crystal & space group & system & functional & remark & maximum zone-center phonon frequency (no LO-TO splitting) [1/cm] & expt. \\
\hline
rock-salt ScN & Fm$\bar{3}$m, cubic & +4.5% axial strain in the [111] direction & DFT-PBEsol & without LO-TO splitting & 283 & ScN (Fm-3m): highest zone-centre phonon 340.7 cm⁻¹ (film, spectroscopic ellipsometry) \\
CsAgBr2 & R-3m & - & DFT (LDA) & without LO-TO splitting & 138 & - \\
GaClBr$_2$ & P1, triclinic & - & r²SCAN+D3(BJ) & without LO-TO splitting & 282 & - \\
ordered ZrS$_{0.5}$Se$_{0.5}$Te & P3m1, trigonal & - & rev-vdW-DF2 & without LO-TO splitting & 286 & - \\
MgCN$_2$ & P6$_3$/mmc, hexagonal & under +4.5% shear between [1$\bar{1}$00] and [0001] & DFT-r2SCAN & without LO-TO splitting & 2285 & - \\
TiMoGe$_2$Si$_2$ & Amm2, orthorhombic & - & DFT-HSE06 & without LO-TO splitting & 347 & - \\
Mg3IrAu2 & P4/mmm & - & DFT-PBEsol & without LO-TO splitting & 312 & - \\
NaPdO$_6$Br & P312, trigonal & - & DFT (LDA) & without LO-TO splitting & 673 & - \\
Sr$_2$CaZn intermetallic & P4mm, tetragonal & - & SevenNet-0 (machine-learned potential) & without LO-TO splitting & 142 & - \\
ordered CdS$_{0.5}$Te$_{0.5}$ & R3m, rhombohedral & - & DFT-HSE06 & without LO-TO splitting & 286 & - \\
HfPtAl intermetallic & P6$_3$/mmc, hexagonal & constrained to the TiPtAl lattice & DFT-r2SCAN & without LO-TO splitting & 367 & - \\
Cd3In2GaP3Se3 & Cm & - & PET-OMat-S (machine-learned potential) & without LO-TO splitting & 324 & - \\
MnGa & Cmcm & +1.2% shear strain between [100] and [010] & PET-OMat-S (machine-learned potential) & without LO-TO splitting & 264 & - \\
TaIr5 & Cmmm & +1.5% biaxial strain in the (001) plane, other dimensions held & DFT-PBEsol & without LO-TO splitting & 194 & - \\
cobalt platinum silicide CoPt$_3$Si$_8$ & Pm$\bar{3}$m, cubic & - & DFT-PBEsol & without LO-TO splitting & 430 & - \\
ordered GaP$_{0.4}$As$_{0.6}$ & Cm, monoclinic & 6 GPa & DFT-HSE06 & without LO-TO splitting & 400 & - \\
zirconium titanium platinum oxide ZrTi$_2$PtO & I4/mcm, tetragonal & - & DFT-PBEsol & without LO-TO splitting & 568 & - \\
LaAgMgIn4 & P4/mmm & - & WC & without LO-TO splitting & 207 & - \\
InBrI$_2$ & Cm, monoclinic & - & rVV10 & without LO-TO splitting & 227 & - \\
MnCoZn4 & P4/mmm & - & PET-OMat-S (machine-learned potential) & without LO-TO splitting & 236 & - \\
MoW3 & Immm & - & SevenNet-l3i5 (machine-learned potential) & without LO-TO splitting & 214 & - \\
ordered Rb$_{0.5}$K$_{0.5}$SbS$_2$ & C2, monoclinic & (001) biaxial strain, ε = -0.8% & PET-OMat-S+D3(BJ) (machine-learned potential) & without LO-TO splitting & 325 & - \\
francium molybdenum silver chloride Fr$_2$MoAgCl$_6$ & Fm$\bar{3}$m, cubic & constrained to the Fr$_2$MoAgBr$_6$ lattice & DFT-PBEsol & without LO-TO splitting & 260 & - \\
anti-ReO3 Cu$_3$N & - & - & DFT-PBEsol & without LO-TO splitting & 680 & Cu3N (cubic anti-ReO3, Pm-3m): highest zone-centre phonon 629.1 cm⁻¹ (film, FTIR reflectivity and transmissivity) \\